Computed values

zinc-blende indium phosphide / LAK / ν_VRH 0.272 / empirically predicted hardness HV 5.490 GPa / isotropic aggregate VP 5.062 km s⁻¹ / S-wave velocity of the polycrystalline material 2.831 km s⁻¹ / Debye temperature from elastic constants 314.0 K; vs experiment: Poisson's ratio 0.36, microindentation hardness 540 kgf/mm², longitudinal speed of sound 5.13 km/s (zincblende, 300 K), transverse speed of sound 3.103 km/s (zincblende, 300 K, one of two shear modes), Debye temperature 420 K
La-In compound LaIn3 [Pm-3m, no. 221] / DFT-PBE / ν_VRH 0.265 / isotropic aggregate VP 3.457 km s⁻¹ / S-wave velocity of the polycrystalline material 1.954 km s⁻¹ / Debye temperature from elastic constants 214.2 K; vs experiment: Debye temperature 194 K (calorimetric, specific heat at 1.5-4.2 K)